hexagonal vanadium diboride | vdW-DF-cx | atomic volume 7.7 Å³ per atom [expt.: volume 7.93 Å³/atom (295 K, diffraction)]
Zr2CuPdAl2 (space group C2/m) | EAM (force field) | atomic volume 17.4 Å³ per atom
triclinic AlSeH (space group P1) | BEEF-vdW | atomic volume 23.3 Å³ per atom
rhombohedral Rb2BaSrI6 (space group R3) | MACE-MPA-0 (machine-learned potential) | atomic volume 54.2 Å³ per atom
monoclinic Sn3TeS3Se2 (space group Cm) | r²SCAN+D3(BJ) | atomic volume 25.8 Å³ per atom
orthorhombic SrMg2O3 (space group Immm) | MACE-MPA-0 (machine-learned potential) | atomic volume 12.6 Å³ per atom
Be4Te3S (space group Pm) | r²SCAN+D3(BJ) | atomic volume 21.7 Å³ per atom
rhombohedral ordered Mg0.5Cd0.5O (space group R-3m), +1% biaxial strain parallel to (0001) | mBEEF | atomic volume 11.4 Å³ per atom
tetragonal BaHN (space group I4mm) | AM05 | atomic volume 17.2 Å³ per atom
Ba2Sr2CuPdO4Se2 (space group I-4m2) | MACE-MPA-0 (machine-learned potential) | atomic volume 20.0 Å³ per atom
monoclinic Ga3AlN3Sb (space group Cm), +1.2% biaxial strain parallel to (001) | GGA-PBEsol | atomic volume 14.5 Å³ per atom
tetragonal K2NaAsBr2Cl4 (space group I4/mmm) | PET-MAD-S 1.6 (machine-learned potential) | atomic volume 29.1 Å³ per atom
K2SrSnTe4 (space group I-42m), +1.5% uniaxial strain along [100] | r²SCAN | atomic volume 37.6 Å³ per atom
rhombohedral Ge2S3 (space group R-3), uniaxial strain ε = +1% along [0001] | r²SCAN+rVV10 | atomic volume 21.4 Å³ per atom
karrooite (magnesium dititanate) (space group Cmcm) | GGA-PBEsol | atomic volume 11.3 Å³ per atom [expt.: volume 11.37 Å³/atom (diffraction)]
hexagonal Y2LaSi6 (space group P6/mmm) | r²SCAN | atomic volume 19.9 Å³ per atom
Cu5Si (space group Cmmm) | HSE | atomic volume 12.0 Å³ per atom
tetragonal RbK2WS4 (space group I-42m) | MS-B86bl | atomic volume 32.7 Å³ per atom
orthorhombic BaSrZr2O6 (space group Imm2) | r²SCAN | atomic volume 14.4 Å³ per atom
rock-salt AlP (space group Fm-3m) | LDA | atomic volume 15.7 Å³ per atom
MnPd5 (space group P-62m) | GGA-PBEsol (remark: not the ground state) | atomic volume 14.5 Å³ per atom
trigonal Mg2Hg4Se5Te (space group P3m1) | vdW-DF | atomic volume 31.3 Å³ per atom
tetragonal LuZrTi2P2 (space group I4mm) | GGA-PBEsol | atomic volume 16.5 Å³ per atom
In2Ga4NP4As (space group P1), -1% biaxial strain in the (100) plane | PET-OMAD-S+D3(BJ) (machine-learned potential) | atomic volume 19.6 Å³ per atom